Task: estimate the DFT (LDA) result for Hf1 Se1 Te1 (P3m1) (at a pressure of 3 GPa).
Answer: density of states N(E) averaged over approximately EF ± 0.2 eV 0.287 states/eV per atom

Q: What does PET-OMat-S (machine-learned potential) give for Mo1 N1 Zr1 (P31m)?
A: The bulk modulus K is 217 GPa.

Q: What does DFT-PBEsol give for MoRu2 (C2/c) (on the lattice of MoNi2)?
A: The intrinsic resistivity at 300 K is 9.5 uOhm cm.

Q: What does DFT-HSE06 give for ordered VMo0.75W0.25 (Fmmm)?
A: The density of states N(E) averaged over approximately EF ± 0.2 eV is 0.752 states/eV per atom.

Q: What does DFT-HSE06 give for Mo1 Si2 Zr1 (Pmc2_1)?
A: The volume per atom is 15.6 A^3/atom.

Task: estimate the MACE-MPA-0 (machine-learned potential) result for C3 Hf1 Nb2 (P-3m1).
Answer: volume per atom 13.5 A^3/atom

Task: estimate the DFT-PBEsol result for ScHfAl (P4/nmm).
Answer: in-plane ρ0 × λ (⊥ c) 17.27 10⁻¹⁶ Ω m², bulk resistivity × MFP, c direction 20.90 10⁻¹⁶ Ω m², polycrystalline Poisson's ratio ν (Hill average) 0.366, polycrystalline longitudinal elastic wave velocity vl 4.091 km/s, transverse sound velocity vt of the polycrystalline aggregate 1.881 km/s and ΘD (elastic) 227.4 K

Task: estimate the vdW-DF3-opt1 result for Al3 Pt1 Sr1 (I4mm).
Answer: volume per atom 20.7 A^3/atom

Q: What does DFT-PBEsol give for Ag3 Cu5 (Amm2)?
A: The volume per atom is 13.4 A^3/atom.

Task: estimate the DFT-HSE06 result for C1 Hf1 N1 V1 (I4_1md) (remark: doubtful: it includes the strain energy of another functional's geometry).
Answer: ΔEf -0.99 eV per atom

Q: What does OFR2 give for Al1 C1 Ti2 (R3m)?
A: The calculated band gap Eg is 0.00 eV.
When Al1 C1 Ti2 (MAX phase, P63/mmc) is measured, the band gap is 0 eV (a metal, no gap).

Q: What does DFT (LDA) give for Cl6 K1 Sr1 Tl1 (P312) (remark: doubtful: it includes the strain energy of another functional's geometry)?
A: The ΔEf is -1.74 eV per atom.

Task: estimate the DFT-r2SCAN result for monoclinic HfO2 (P2_1/c) (shear strain of +3% between the [100] and [010] directions).
Answer: mean distance to the closest neighbouring atom 2.070 Å, shortest O–neighbor distance in the first coordination shell 2.019 Å and longest O–neighbour distance in the first coordination sphere 2.280 Å

Task: estimate the HSE06+D3(BJ) result for Pt2 Se6 Sn1 (P-3m1) (at a pressure of 8 GPa).
Answer: density of states N(E) averaged over approximately EF ± 0.2 eV 0.088 states/eV per atom

Task: estimate the revM06 result for Ca1 Mg1 Te2 (P4/mmm) (remark: doubtful: it includes the strain energy of another functional's geometry).
Answer: energy relative to the composition-weighted average of CaTe and MgTe in their Fm-3m forms 62.11 meV per atom

Q: What does r²SCAN+D3(BJ) give for Zr2SiAsTe2 (P-4m2) (+2.25% biaxial strain in the (001) plane, other dimensions held)?
A: The density of states N(E) averaged over approximately EF ± 0.2 eV is 0.222 states/eV per atom, the strain energy per atom is 14.23 meV per atom and the half-trace of the in-plane stress tensor (compression negative) is 4.213 GPa.

Task: estimate the PET-MAD-S 1.6 (machine-learned potential) result for Al1 B1 N2 (R3m) (at a pressure of 20 GPa).
Answer: κl,avg (300 K) 117.7 W/(m·K), κL perpendicular to c at 300 K 137.0 W/(m·K), κph ∥ c at 300 K 78.99 W/(m·K) and average lattice thermal conductivity of the isotopically pure crystal at 300 K 121.4 W/(m·K)

Task: estimate the DFT-r2SCAN result for Ti3SbGa2N2 (P3m1).
Answer: density of states N(E) averaged over approximately EF ± 0.2 eV 0.452 states/eV per atom

Q: What does r²SCAN+D3(BJ) give for ReSSe (P3m1) (remark: without LO-TO splitting)?
A: The maximum zone-center phonon frequency (no LO-TO splitting) is 390 cm^-1.

Task: estimate the DFT (LDA) result for NiAs-type AlAs (P63/mmc).
Answer: volume per atom 17.6 A^3/atom
When AlAs (F-43m) is measured, the volume is 22.67 Å³/atom (diffraction).

Task: estimate the r²SCAN+D4 result for ordered Mg0.25Hg0.25Zn0.5S (R3m).
Answer: volume per atom 21.6 A^3/atom

Q: What does DFT-HSE06 give for Sb1 Se1 Sn1 (Pmn2_1)?
A: The calculated band gap Eg is 0.00 eV.

Q: What does HISS give for La4Ti3O12 (R-3) (-1.2% biaxial strain in the (11-20) plane)?
A: The calculated band gap Eg is 5.21 eV.
Measurements on unstrained La4Ti3O12 (R-3) find a band gap of 3.95 eV (powder, diffuse reflectance onset).

Task: estimate the SevenNet-l3i5 (machine-learned potential) result for Ag2 Cl3 Cs1 (Immm) (remark: without LO-TO splitting).
Answer: maximum zone-center phonon frequency (no LO-TO splitting) 206 cm^-1